At the r2SCAN+rVV10 level, HfGeS (#129) shows a volume per atom of 17.2 Å³/atom. Measurements on it find a volume of 17.25 Å³/atom (diffraction).

According to r2SCAN, Mg2Zn3Al (#166) (+1.6% biaxial strain in the (0001) plane, other dimensions held) has a nearest-neighbor distance averaged over all atoms of 2.766 Å, a minimum first-shell coordination distance d_min of Zn of 2.620 Å and a longest Zn–neighbour distance in the first coordination sphere of 2.646 Å.

According to PBEsol, KAlC2O6 (#148) has a volume per atom of 11.4 Å³/atom.

According to PET-MAD-S 1.6 (machine-learned potential), ScBi2S4Br (C2/m) has a Voigt–Reuss–Hill shear modulus of 21.55 GPa, a polycrystalline Young's modulus (Hill) of 52.53 GPa, a VRH Poisson's ratio of 0.219, an isotropic aggregate VP of 3.277 km s⁻¹, a S-wave velocity of the polycrystalline material of 1.966 km s⁻¹ and an elastic Debye temperature θD of 221.5 K.

According to PBEsol, ordered HgS0.5Se0.25Te0.25 (#156) has a theoretical band gap of 0.00 eV.

According to LDA, In5PSb4 (R3m) has a D(E) averaged from about 0.2 eV below to about 0.2 eV above EF of 0.046 states/eV per atom.

At the r2SCAN+D3(BJ) level, Al2Se5 (#12) (-2% uniaxial strain along [010]) (remark: without LO-TO splitting) shows a highest-frequency Γ mode without LO–TO splitting of 464 cm⁻¹.

According to r2SCAN, K (elemental potassium) (#229) (+2% biaxial strain in the (001) plane, other dimensions held) has a nearest-neighbor distance averaged over all atoms of 4.693 Å, a minimum first-shell coordination distance d_min of K of 4.693 Å and a longest K–neighbour distance in the first coordination sphere of 4.693 Å.

At the GLLB-SC level, GeSi2 (#164) (-1.5% biaxial strain in the (0001) plane) shows a theoretical band gap of 0.76 eV.

At the PET-MAD-S 1.6 (machine-learned potential) level, L12 TiAl3 (Pm-3m) shows a volume per atom of 15.5 Å³/atom.

According to HSE06, Y2Sc2AlN5 (#160) (-1% uniaxial strain along [1-100]) has a theoretical minimum direct band gap of 1.989 eV, an energy relative to the unstrained structure of 1.118 meV per atom and a uniaxial normal stress (compression negative) of -3.035 GPa.

According to r2SCAN+rVV10, ordered Ni2Sn0.5Si0.5O4 (#216) (at 8 GPa) has a volume per atom of 9.8 Å³/atom.